Co1 Fe2 In1 (P4/mmm)
functional: revPBE
average DOS within approximately ±0.2 eV of the Fermi level: 0.814 states/eV per atom
mean magnitude of the group velocity on the Fermi surface: 2.413 10⁵ m/s
spin polarization near EF: -60.64 %
maximum spin magnetic moment on a single atom: 2.540 μB

O3 Pb1 Sn1 (Amm2)
functional: GW (G0W0 from PBEsol)
theoretical bandgap energy: 2.87 eV
experiment: O3 Pb1 Sn1 (Fd-3m): band gap = 2.8 eV (powder, UV-vis diffuse reflectance)

Bi1 Ce2 O6 Ru1 (P4/mmm)
functional: SevenNet-0 (machine-learned potential)
remark: without LO-TO splitting
highest-frequency Γ mode without LO–TO splitting: 623 cm-1

vacancy-ordered double perovskite Rb2SnBr6 (Fm-3m)
functional: HSE06@PBE
theoretical min. direct gap: 2.303 eV

In1 N3 Sc1 Y1 (I4mm)
functional: LDA
formation energy per atom: -1.47 eV/atom

TeMoN3F3 (Cm), on the lattice of WMoN3F3
functional: MS2
theoretical min. direct gap: 0.671 eV

As4 Mn4 Na1 Sc1 (C2/m), -1% isotropic strain within the (010) plane
functional: PBEsol
average DOS within approximately ±0.2 eV of the Fermi level: 0.583 states/eV per atom
spin polarization near EF: -27.20 %
maximum spin magnetic moment on a single atom: 1.892 μB
ΔE vs. the undeformed cell: 1.262 meV per atom
direction-averaged in-plane stress σip (positive for tension): -1.377 GPa

ordered Sn0.2Si0.8C (P3m1), -2.4% isotropic strain within the (0001) plane
functional: GFN1-xTB (tight binding)
volume per atom: 11.2 Å³/atom

Ba3SrSn4O12 (Pmm2)
functional: HSEsol
theoretical bandgap energy: 2.79 eV

Al1 Ga1 O3 (R32), -3.6% isotropic strain within the (10-10) plane
functional: PBE
ΔE vs. the undeformed cell: 32.83 meV per atom
direction-averaged in-plane stress σip (positive for tension): -15.73 GPa

H1 Ni1 (Fm-3m)
functional: AM05
mean magnitude of the group velocity on the Fermi surface: 4.299 10⁵ m/s
Hill shear modulus: 82.47 GPa
Hill Young's modulus EH: 220.4 GPa
elastic modulus C11: 329.9 GPa
elastic modulus C12: 171.2 GPa
elastic modulus C44: 84.61 GPa

O6 Ru1 Sr2 Zr1 (I4/m)
functional: PBE
average DOS within approximately ±0.2 eV of the Fermi level: 0.255 states/eV per atom
spin polarization near EF: -97.09 %
maximum spin magnetic moment on a single atom: 1.333 μB

AlP (P-6m2)
functional: HSE03
theoretical bandgap energy: 0.00 eV
experiment: AlP (F-43m): band gap = 2.45 eV (300 K, indirect)

Co2 Hf1 (Fd-3m)
functional: CHGNet 0.3.0 (machine-learned potential)
compression modulus: 169 GPa
experiment: bulk modulus = 167 GPa

Pt1 S4 Zr1 (P2/m)
functional: rVV10
volume per atom: 21.1 Å³/atom

ordered In0.5Ga0.5S (P-6m2)
functional: PBE+D3
effective mass of electrons: 0.15 m_0

Cl6 K2 Sn1 (Fm-3m), at 1 gigapascals
functional: PBEsol
lattice parameter along the a axis: 9.773 Å
mass per unit volume: 2.915 g/cm^3
mean distance to the closest neighbouring atom: 2.659 Å
experiment: Cl6 K2 Sn1 (K2PtCl6 type, Fm-3m) at ambient pressure: a = 9.98 Å; Cl6 K2 Sn1 (cubic, Fm-3m) at ambient pressure: density = 2.71 g/cm³

Ge1 O4 Ti1 (Cmmm)
functional: PBE
volume per atom: 10.3 Å³/atom

K5CuSb2 (R-3m), -2.4% biaxial strain in the (0001) plane
functional: PBEsol
lattice strain Δd/d0 of the (0001) planes: 0.495 %

Cu1 Te2 Y1 (P3m1), -1.2% isotropic strain within the (10-10) plane
functional: PET-MAD-S 1.6+D3(BJ) (machine-learned potential)
remark: without LO-TO splitting
highest-frequency Γ mode without LO–TO splitting: 194 cm-1

ScAlP2 (P3m1)
functional: GW (G0W0 from PBE)
theoretical min. direct gap: 2.741 eV

Mn1 Se2 Zn1 (C2/m)
functional: PET-OMat-S (machine-learned potential)
compression modulus: 65 GPa
experiment: Zn0.5Mn0.5Se (alloy): bulk modulus = 55 GPa (ultrasonic)

SiGeO4 (P21/c), +1.5% biaxial strain in the (001) plane
functional: r2SCAN
maximum distance from O to its first-shell neighbors: 1.917 Å
lattice strain Δd/d0 of the (001) planes: -0.789 %

Hf2 O8 Ti1 Zr1 (P-42m), +0.75% uniaxial strain parallel to [100]
functional: PBEsol
remark: doubtful
effective mass of electrons: 2.04 m_0